{"formula": "calcite-type AlBO3", "sg": "R-3c", "case": "temperature: 300", "xc": "HSE06 hybrid DFT", "lattice thermal conductivity (LTC) along the highest-LTC direction, HSE06-BTE, 300 K [W/m-K]": 42.95, "directionally averaged lattice thermal conductivity κL of the isotopically pure crystal at 300 K from the HSE06 phonon BTE [W/m-K]": 42.75, "relative contribution of four-phonon processes to the scattering of heat-carrying modes at 300 K, from the Boltzmann transport equation with HSE06 [%]": 3.4, "mean free path above which phonons carry half of the heat at 300 K (Boltzmann transport, HSE06) [nm]": 35.5, "lattice thermal conductivity along the a axis at 300 K from the Boltzmann transport equation with HSE06 [W/m-K]": 42.95, "HSE06 phonon thermal conductivity in the b direction at 300 K from Boltzmann transport theory [W/m-K]": 42.95}
{"formula": "2H-WS2", "sg": "P63/mmc", "case": "temperature: 300", "xc": "HSE06+D3", "lattice thermal conductivity (LTC) along the highest-LTC direction, HSE06-BTE, 300 K [W/m-K]": 222.55, "directionally averaged lattice thermal conductivity κL of the isotopically pure crystal at 300 K from the HSE06 phonon BTE [W/m-K]": 208.19, "relative contribution of four-phonon processes to the scattering of heat-carrying modes at 300 K, from the Boltzmann transport equation with HSE06 [%]": 4.5, "mean free path above which phonons carry half of the heat at 300 K (Boltzmann transport, HSE06) [nm]": 370.4, "lattice thermal conductivity along the a axis at 300 K from the Boltzmann transport equation with HSE06 [W/m-K]": 222.55, "HSE06 phonon thermal conductivity in the b direction at 300 K from Boltzmann transport theory [W/m-K]": 222.55, "experiment": "thermal conductivity = 124 W/(m K) (in the basal plane, 295 K)"}
{"formula": "rutile HfO2", "sg": "No. 136", "case": "temperature: 300, grain: 20", "xc": "HSE06 hybrid DFT", "lattice thermal conductivity (LTC) along the highest-LTC direction, HSE06-BTE, 300 K [W/m-K]": 36.36, "directionally averaged lattice thermal conductivity κL of the isotopically pure crystal at 300 K from the HSE06 phonon BTE [W/m-K]": 27.95, "relative contribution of four-phonon processes to the scattering of heat-carrying modes at 300 K, from the Boltzmann transport equation with HSE06 [%]": 5.0, "mean free path above which phonons carry half of the heat at 300 K (Boltzmann transport, HSE06) [nm]": 59.2, "lattice thermal conductivity along the a axis at 300 K from the Boltzmann transport equation with HSE06 [W/m-K]": 23.48, "HSE06 phonon thermal conductivity in the b direction at 300 K from Boltzmann transport theory [W/m-K]": 23.48, "experiment": "HfO2 (phase not stated): thermal conductivity = 1.7 W/(m K) (298 K, typical insulator ceramic, specific gravity 9.0)"}
{"formula": "CuBe2BS4", "sg": "P-42m", "xc": "HSE06 hybrid DFT", "lattice thermal conductivity (LTC) along the highest-LTC direction, HSE06-BTE, 300 K [W/m-K]": 21.14}
{"formula": "Pt2TiO6", "sg": "No. 12", "case": "temperature: 300", "xc": "HSE06 hybrid DFT", "lattice thermal conductivity (LTC) along the highest-LTC direction, HSE06-BTE, 300 K [W/m-K]": 40.25, "directionally averaged lattice thermal conductivity κL of the isotopically pure crystal at 300 K from the HSE06 phonon BTE [W/m-K]": 18.63, "relative contribution of four-phonon processes to the scattering of heat-carrying modes at 300 K, from the Boltzmann transport equation with HSE06 [%]": 13.7, "mean free path above which phonons carry half of the heat at 300 K (Boltzmann transport, HSE06) [nm]": 66.0, "lattice thermal conductivity along the a axis at 300 K from the Boltzmann transport equation with HSE06 [W/m-K]": 9.59, "HSE06 phonon thermal conductivity in the b direction at 300 K from Boltzmann transport theory [W/m-K]": 40.25}
{"formula": "MnCl2", "sg": "No. 227", "case": "temperature: 300", "xc": "HSE06 hybrid DFT", "remark": "without scattering by spins", "lattice thermal conductivity (LTC) along the highest-LTC direction, HSE06-BTE, 300 K [W/m-K]": 2.19, "directionally averaged lattice thermal conductivity κL of the isotopically pure crystal at 300 K from the HSE06 phonon BTE [W/m-K]": 2.20, "lattice thermal conductivity along the a axis at 300 K from the Boltzmann transport equation with HSE06 [W/m-K]": 2.19, "HSE06 phonon thermal conductivity in the b direction at 300 K from Boltzmann transport theory [W/m-K]": 2.19, "lattice thermal conductivity along the c axis at 300 K (BTE, HSE06) [W/m-K]": 2.19}
{"formula": "MgBeSiO4", "sg": "No. 62", "case": "temperature: 300", "xc": "HSE06 hybrid DFT", "lattice thermal conductivity (LTC) along the highest-LTC direction, HSE06-BTE, 300 K [W/m-K]": 29.73, "directionally averaged lattice thermal conductivity κL of the isotopically pure crystal at 300 K from the HSE06 phonon BTE [W/m-K]": 24.69, "relative contribution of four-phonon processes to the scattering of heat-carrying modes at 300 K, from the Boltzmann transport equation with HSE06 [%]": 2.0, "mean free path above which phonons carry half of the heat at 300 K (Boltzmann transport, HSE06) [nm]": 53.8, "lattice thermal conductivity along the a axis at 300 K from the Boltzmann transport equation with HSE06 [W/m-K]": 15.69, "HSE06 phonon thermal conductivity in the b direction at 300 K from Boltzmann transport theory [W/m-K]": 29.73}
{"formula": "ordered CsW1.5Mo1.5Se3", "sg": "No. 174", "case": "temperature: 300", "xc": "HSE06 hybrid DFT", "lattice thermal conductivity (LTC) along the highest-LTC direction, HSE06-BTE, 300 K [W/m-K]": 6.19, "directionally averaged lattice thermal conductivity κL of the isotopically pure crystal at 300 K from the HSE06 phonon BTE [W/m-K]": 2.44, "relative contribution of four-phonon processes to the scattering of heat-carrying modes at 300 K, from the Boltzmann transport equation with HSE06 [%]": 16.9, "mean free path above which phonons carry half of the heat at 300 K (Boltzmann transport, HSE06) [nm]": 19.9, "lattice thermal conductivity along the a axis at 300 K from the Boltzmann transport equation with HSE06 [W/m-K]": 0.39, "HSE06 phonon thermal conductivity in the b direction at 300 K from Boltzmann transport theory [W/m-K]": 0.39}
{"formula": "Li2BeGeS4", "sg": "No. 82", "case": "temperature: 300, grain: 20", "xc": "HSE06 hybrid DFT", "lattice thermal conductivity (LTC) along the highest-LTC direction, HSE06-BTE, 300 K [W/m-K]": 16.55, "directionally averaged lattice thermal conductivity κL of the isotopically pure crystal at 300 K from the HSE06 phonon BTE [W/m-K]": 14.73, "relative contribution of four-phonon processes to the scattering of heat-carrying modes at 300 K, from the Boltzmann transport equation with HSE06 [%]": 8.0, "mean free path above which phonons carry half of the heat at 300 K (Boltzmann transport, HSE06) [nm]": 86.7, "lattice thermal conductivity along the a axis at 300 K from the Boltzmann transport equation with HSE06 [W/m-K]": 12.89, "HSE06 phonon thermal conductivity in the b direction at 300 K from Boltzmann transport theory [W/m-K]": 12.89}
{"formula": "orthorhombic BaSi2", "sg": "Pnma", "case": "temperature: 300", "xc": "HSE06 hybrid DFT", "lattice thermal conductivity (LTC) along the highest-LTC direction, HSE06-BTE, 300 K [W/m-K]": 1.48, "directionally averaged lattice thermal conductivity κL of the isotopically pure crystal at 300 K from the HSE06 phonon BTE [W/m-K]": 1.32, "relative contribution of four-phonon processes to the scattering of heat-carrying modes at 300 K, from the Boltzmann transport equation with HSE06 [%]": 5.8, "mean free path above which phonons carry half of the heat at 300 K (Boltzmann transport, HSE06) [nm]": 30.6, "lattice thermal conductivity along the a axis at 300 K from the Boltzmann transport equation with HSE06 [W/m-K]": 1.15, "HSE06 phonon thermal conductivity in the b direction at 300 K from Boltzmann transport theory [W/m-K]": 1.48, "experiment": "thermal conductivity = 1.55 W/(m K) (293 K, approximate)"}
{"formula": "CsInTe2", "sg": "I4/mcm", "case": "temperature: 300", "xc": "HSE06 hybrid DFT", "lattice thermal conductivity (LTC) along the highest-LTC direction, HSE06-BTE, 300 K [W/m-K]": 1.75, "directionally averaged lattice thermal conductivity κL of the isotopically pure crystal at 300 K from the HSE06 phonon BTE [W/m-K]": 0.88, "relative contribution of four-phonon processes to the scattering of heat-carrying modes at 300 K, from the Boltzmann transport equation with HSE06 [%]": 19.8, "mean free path above which phonons carry half of the heat at 300 K (Boltzmann transport, HSE06) [nm]": 7.4, "lattice thermal conductivity along the a axis at 300 K from the Boltzmann transport equation with HSE06 [W/m-K]": 0.43, "HSE06 phonon thermal conductivity in the b direction at 300 K from Boltzmann transport theory [W/m-K]": 0.43}
{"formula": "Cs2RbGaOS2", "sg": "No. 14", "xc": "HSE06 hybrid DFT", "lattice thermal conductivity (LTC) along the highest-LTC direction, HSE06-BTE, 300 K [W/m-K]": 0.34}
{"formula": "Be2AlPN4", "sg": "No. 31", "xc": "HSE06 hybrid DFT", "lattice thermal conductivity (LTC) along the highest-LTC direction, HSE06-BTE, 300 K [W/m-K]": 116.50}
{"formula": "B2O3", "sg": "No. 60", "case": "temperature: 300", "xc": "HSE06 hybrid DFT", "lattice thermal conductivity (LTC) along the highest-LTC direction, HSE06-BTE, 300 K [W/m-K]": 95.04, "directionally averaged lattice thermal conductivity κL of the isotopically pure crystal at 300 K from the HSE06 phonon BTE [W/m-K]": 92.91, "relative contribution of four-phonon processes to the scattering of heat-carrying modes at 300 K, from the Boltzmann transport equation with HSE06 [%]": 4.1, "mean free path above which phonons carry half of the heat at 300 K (Boltzmann transport, HSE06) [nm]": 190.4, "lattice thermal conductivity along the a axis at 300 K from the Boltzmann transport equation with HSE06 [W/m-K]": 89.92, "HSE06 phonon thermal conductivity in the b direction at 300 K from Boltzmann transport theory [W/m-K]": 87.14, "experiment": "B2O3 (amorphous): thermal conductivity = 0.52 W/(m K) (298 K, hot-wire)"}
{"formula": "RaNiO3", "sg": "No. 194", "case": "temperature: 300", "xc": "HSE06 hybrid DFT", "lattice thermal conductivity (LTC) along the highest-LTC direction, HSE06-BTE, 300 K [W/m-K]": 56.39, "directionally averaged lattice thermal conductivity κL of the isotopically pure crystal at 300 K from the HSE06 phonon BTE [W/m-K]": 21.79, "relative contribution of four-phonon processes to the scattering of heat-carrying modes at 300 K, from the Boltzmann transport equation with HSE06 [%]": 15.7, "mean free path above which phonons carry half of the heat at 300 K (Boltzmann transport, HSE06) [nm]": 32.5, "lattice thermal conductivity along the a axis at 300 K from the Boltzmann transport equation with HSE06 [W/m-K]": 1.78, "HSE06 phonon thermal conductivity in the b direction at 300 K from Boltzmann transport theory [W/m-K]": 1.78}
{"formula": "K4Tl4Al6Si6O24ClF", "sg": "No. 195", "case": "temperature: 300", "xc": "HSE06 hybrid DFT", "lattice thermal conductivity (LTC) along the highest-LTC direction, HSE06-BTE, 300 K [W/m-K]": 1.38, "directionally averaged lattice thermal conductivity κL of the isotopically pure crystal at 300 K from the HSE06 phonon BTE [W/m-K]": 1.38, "relative contribution of four-phonon processes to the scattering of heat-carrying modes at 300 K, from the Boltzmann transport equation with HSE06 [%]": 9.9, "mean free path above which phonons carry half of the heat at 300 K (Boltzmann transport, HSE06) [nm]": 5.9, "lattice thermal conductivity along the a axis at 300 K from the Boltzmann transport equation with HSE06 [W/m-K]": 1.38, "HSE06 phonon thermal conductivity in the b direction at 300 K from Boltzmann transport theory [W/m-K]": 1.38}
{"formula": "YNb3O6", "sg": "No. 8", "xc": "HSE06 hybrid DFT", "lattice thermal conductivity (LTC) along the highest-LTC direction, HSE06-BTE, 300 K [W/m-K]": 8.44}
{"formula": "Mg6SeS5", "sg": "No. 12", "xc": "HSE06 hybrid DFT", "lattice thermal conductivity (LTC) along the highest-LTC direction, HSE06-BTE, 300 K [W/m-K]": 6.34}
{"formula": "NaCoGe2O6", "sg": "No. 162", "case": "temperature: 300", "xc": "HSE06 hybrid DFT", "lattice thermal conductivity (LTC) along the highest-LTC direction, HSE06-BTE, 300 K [W/m-K]": 19.77, "directionally averaged lattice thermal conductivity κL of the isotopically pure crystal at 300 K from the HSE06 phonon BTE [W/m-K]": 14.02, "relative contribution of four-phonon processes to the scattering of heat-carrying modes at 300 K, from the Boltzmann transport equation with HSE06 [%]": 15.3, "mean free path above which phonons carry half of the heat at 300 K (Boltzmann transport, HSE06) [nm]": 25.8, "lattice thermal conductivity along the a axis at 300 K from the Boltzmann transport equation with HSE06 [W/m-K]": 19.77, "HSE06 phonon thermal conductivity in the b direction at 300 K from Boltzmann transport theory [W/m-K]": 19.77}
{"formula": "4H-GaP", "case": "temperature: 300", "xc": "HSE06 hybrid DFT", "lattice thermal conductivity (LTC) along the highest-LTC direction, HSE06-BTE, 300 K [W/m-K]": 102.97, "directionally averaged lattice thermal conductivity κL of the isotopically pure crystal at 300 K from the HSE06 phonon BTE [W/m-K]": 106.29, "relative contribution of four-phonon processes to the scattering of heat-carrying modes at 300 K, from the Boltzmann transport equation with HSE06 [%]": 16.0, "mean free path above which phonons carry half of the heat at 300 K (Boltzmann transport, HSE06) [nm]": 1002.0, "lattice thermal conductivity along the a axis at 300 K from the Boltzmann transport equation with HSE06 [W/m-K]": 102.97, "HSE06 phonon thermal conductivity in the b direction at 300 K from Boltzmann transport theory [W/m-K]": 102.97, "experiment": "GaP (F-43m): thermal conductivity = 0.77 W/(cm K) (300 K, n-type)"}
{"formula": "RbCuTeSe3", "sg": "No. 19", "case": "temperature: 300", "xc": "HSE06 hybrid DFT", "lattice thermal conductivity (LTC) along the highest-LTC direction, HSE06-BTE, 300 K [W/m-K]": 0.62, "directionally averaged lattice thermal conductivity κL of the isotopically pure crystal at 300 K from the HSE06 phonon BTE [W/m-K]": 0.35, "relative contribution of four-phonon processes to the scattering of heat-carrying modes at 300 K, from the Boltzmann transport equation with HSE06 [%]": 12.9, "mean free path above which phonons carry half of the heat at 300 K (Boltzmann transport, HSE06) [nm]": 6.2, "lattice thermal conductivity along the a axis at 300 K from the Boltzmann transport equation with HSE06 [W/m-K]": 0.62, "HSE06 phonon thermal conductivity in the b direction at 300 K from Boltzmann transport theory [W/m-K]": 0.27}
{"formula": "Cs2CuTaSe4", "sg": "No. 70", "case": "temperature: 300", "xc": "HSE06 hybrid DFT", "lattice thermal conductivity (LTC) along the highest-LTC direction, HSE06-BTE, 300 K [W/m-K]": 0.71, "directionally averaged lattice thermal conductivity κL of the isotopically pure crystal at 300 K from the HSE06 phonon BTE [W/m-K]": 0.39, "relative contribution of four-phonon processes to the scattering of heat-carrying modes at 300 K, from the Boltzmann transport equation with HSE06 [%]": 24.7, "mean free path above which phonons carry half of the heat at 300 K (Boltzmann transport, HSE06) [nm]": 3.9, "lattice thermal conductivity along the a axis at 300 K from the Boltzmann transport equation with HSE06 [W/m-K]": 0.71, "HSE06 phonon thermal conductivity in the b direction at 300 K from Boltzmann transport theory [W/m-K]": 0.25}
{"formula": "Co3CrO6", "sg": "No. 146", "case": "temperature: 300", "xc": "HSE06 hybrid DFT", "remark": "without scattering by spins", "lattice thermal conductivity (LTC) along the highest-LTC direction, HSE06-BTE, 300 K [W/m-K]": 80.56, "directionally averaged lattice thermal conductivity κL of the isotopically pure crystal at 300 K from the HSE06 phonon BTE [W/m-K]": 73.81, "lattice thermal conductivity along the a axis at 300 K from the Boltzmann transport equation with HSE06 [W/m-K]": 69.81, "HSE06 phonon thermal conductivity in the b direction at 300 K from Boltzmann transport theory [W/m-K]": 69.81, "lattice thermal conductivity along the c axis at 300 K (BTE, HSE06) [W/m-K]": 80.56}
{"formula": "CeHf7O16", "sg": "No. 3", "case": "temperature: 300", "xc": "HSE06 hybrid DFT", "lattice thermal conductivity (LTC) along the highest-LTC direction, HSE06-BTE, 300 K [W/m-K]": 8.51, "directionally averaged lattice thermal conductivity κL of the isotopically pure crystal at 300 K from the HSE06 phonon BTE [W/m-K]": 7.18, "relative contribution of four-phonon processes to the scattering of heat-carrying modes at 300 K, from the Boltzmann transport equation with HSE06 [%]": 3.7, "mean free path above which phonons carry half of the heat at 300 K (Boltzmann transport, HSE06) [nm]": 38.1, "lattice thermal conductivity along the a axis at 300 K from the Boltzmann transport equation with HSE06 [W/m-K]": 8.49, "HSE06 phonon thermal conductivity in the b direction at 300 K from Boltzmann transport theory [W/m-K]": 4.63}
{"formula": "TaBO4", "sg": "No. 141", "case": "temperature: 300", "xc": "HSE06 hybrid DFT", "lattice thermal conductivity (LTC) along the highest-LTC direction, HSE06-BTE, 300 K [W/m-K]": 55.72, "directionally averaged lattice thermal conductivity κL of the isotopically pure crystal at 300 K from the HSE06 phonon BTE [W/m-K]": 48.59, "relative contribution of four-phonon processes to the scattering of heat-carrying modes at 300 K, from the Boltzmann transport equation with HSE06 [%]": 2.4, "mean free path above which phonons carry half of the heat at 300 K (Boltzmann transport, HSE06) [nm]": 199.9, "lattice thermal conductivity along the a axis at 300 K from the Boltzmann transport equation with HSE06 [W/m-K]": 44.77, "HSE06 phonon thermal conductivity in the b direction at 300 K from Boltzmann transport theory [W/m-K]": 44.77}
{"formula": "KBiO3", "sg": "No. 63", "case": "temperature: 300", "xc": "HSE06 hybrid DFT", "lattice thermal conductivity (LTC) along the highest-LTC direction, HSE06-BTE, 300 K [W/m-K]": 20.22, "directionally averaged lattice thermal conductivity κL of the isotopically pure crystal at 300 K from the HSE06 phonon BTE [W/m-K]": 10.78, "relative contribution of four-phonon processes to the scattering of heat-carrying modes at 300 K, from the Boltzmann transport equation with HSE06 [%]": 7.6, "mean free path above which phonons carry half of the heat at 300 K (Boltzmann transport, HSE06) [nm]": 36.4, "lattice thermal conductivity along the a axis at 300 K from the Boltzmann transport equation with HSE06 [W/m-K]": 20.22, "HSE06 phonon thermal conductivity in the b direction at 300 K from Boltzmann transport theory [W/m-K]": 2.22}
{"formula": "ScGa2RhO6", "sg": "No. 164", "case": "temperature: 300", "xc": "HSE06 hybrid DFT", "lattice thermal conductivity (LTC) along the highest-LTC direction, HSE06-BTE, 300 K [W/m-K]": 32.43, "directionally averaged lattice thermal conductivity κL of the isotopically pure crystal at 300 K from the HSE06 phonon BTE [W/m-K]": 28.20, "relative contribution of four-phonon processes to the scattering of heat-carrying modes at 300 K, from the Boltzmann transport equation with HSE06 [%]": 4.3, "mean free path above which phonons carry half of the heat at 300 K (Boltzmann transport, HSE06) [nm]": 96.8, "lattice thermal conductivity along the a axis at 300 K from the Boltzmann transport equation with HSE06 [W/m-K]": 32.43, "HSE06 phonon thermal conductivity in the b direction at 300 K from Boltzmann transport theory [W/m-K]": 32.43}
{"formula": "ZnGa2GeP4", "sg": "No. 121", "case": "temperature: 300", "xc": "HSE06 hybrid DFT", "lattice thermal conductivity (LTC) along the highest-LTC direction, HSE06-BTE, 300 K [W/m-K]": 56.52, "directionally averaged lattice thermal conductivity κL of the isotopically pure crystal at 300 K from the HSE06 phonon BTE [W/m-K]": 61.19, "relative contribution of four-phonon processes to the scattering of heat-carrying modes at 300 K, from the Boltzmann transport equation with HSE06 [%]": 10.0, "mean free path above which phonons carry half of the heat at 300 K (Boltzmann transport, HSE06) [nm]": 612.8, "lattice thermal conductivity along the a axis at 300 K from the Boltzmann transport equation with HSE06 [W/m-K]": 56.47, "HSE06 phonon thermal conductivity in the b direction at 300 K from Boltzmann transport theory [W/m-K]": 56.47}
{"formula": "Cs2AgNiO4", "sg": "No. 38", "case": "temperature: 300", "xc": "HSE06 hybrid DFT", "remark": "without scattering by spins", "lattice thermal conductivity (LTC) along the highest-LTC direction, HSE06-BTE, 300 K [W/m-K]": 6.88, "directionally averaged lattice thermal conductivity κL of the isotopically pure crystal at 300 K from the HSE06 phonon BTE [W/m-K]": 2.86, "lattice thermal conductivity along the a axis at 300 K from the Boltzmann transport equation with HSE06 [W/m-K]": 0.89, "HSE06 phonon thermal conductivity in the b direction at 300 K from Boltzmann transport theory [W/m-K]": 0.63, "lattice thermal conductivity along the c axis at 300 K (BTE, HSE06) [W/m-K]": 6.88}
{"formula": "Li5TaO5", "sg": "No. 12", "case": "temperature: 300, grain: 20", "xc": "HSE06 hybrid DFT", "lattice thermal conductivity (LTC) along the highest-LTC direction, HSE06-BTE, 300 K [W/m-K]": 6.33, "directionally averaged lattice thermal conductivity κL of the isotopically pure crystal at 300 K from the HSE06 phonon BTE [W/m-K]": 4.35, "relative contribution of four-phonon processes to the scattering of heat-carrying modes at 300 K, from the Boltzmann transport equation with HSE06 [%]": 16.1, "mean free path above which phonons carry half of the heat at 300 K (Boltzmann transport, HSE06) [nm]": 15.5, "lattice thermal conductivity along the a axis at 300 K from the Boltzmann transport equation with HSE06 [W/m-K]": 3.32, "HSE06 phonon thermal conductivity in the b direction at 300 K from Boltzmann transport theory [W/m-K]": 6.33}
{"formula": "UTe7O24", "sg": "No. 148", "case": "temperature: 300", "xc": "HSE06 hybrid DFT", "lattice thermal conductivity (LTC) along the highest-LTC direction, HSE06-BTE, 300 K [W/m-K]": 35.79, "directionally averaged lattice thermal conductivity κL of the isotopically pure crystal at 300 K from the HSE06 phonon BTE [W/m-K]": 28.61, "relative contribution of four-phonon processes to the scattering of heat-carrying modes at 300 K, from the Boltzmann transport equation with HSE06 [%]": 2.0, "mean free path above which phonons carry half of the heat at 300 K (Boltzmann transport, HSE06) [nm]": 67.7, "lattice thermal conductivity along the a axis at 300 K from the Boltzmann transport equation with HSE06 [W/m-K]": 24.34, "HSE06 phonon thermal conductivity in the b direction at 300 K from Boltzmann transport theory [W/m-K]": 24.34}
{"formula": "CaTa2O4", "sg": "No. 57", "case": "temperature: 300", "xc": "HSE06 hybrid DFT", "lattice thermal conductivity (LTC) along the highest-LTC direction, HSE06-BTE, 300 K [W/m-K]": 47.91, "directionally averaged lattice thermal conductivity κL of the isotopically pure crystal at 300 K from the HSE06 phonon BTE [W/m-K]": 35.82, "relative contribution of four-phonon processes to the scattering of heat-carrying modes at 300 K, from the Boltzmann transport equation with HSE06 [%]": 3.1, "mean free path above which phonons carry half of the heat at 300 K (Boltzmann transport, HSE06) [nm]": 92.8, "lattice thermal conductivity along the a axis at 300 K from the Boltzmann transport equation with HSE06 [W/m-K]": 47.00, "HSE06 phonon thermal conductivity in the b direction at 300 K from Boltzmann transport theory [W/m-K]": 10.70}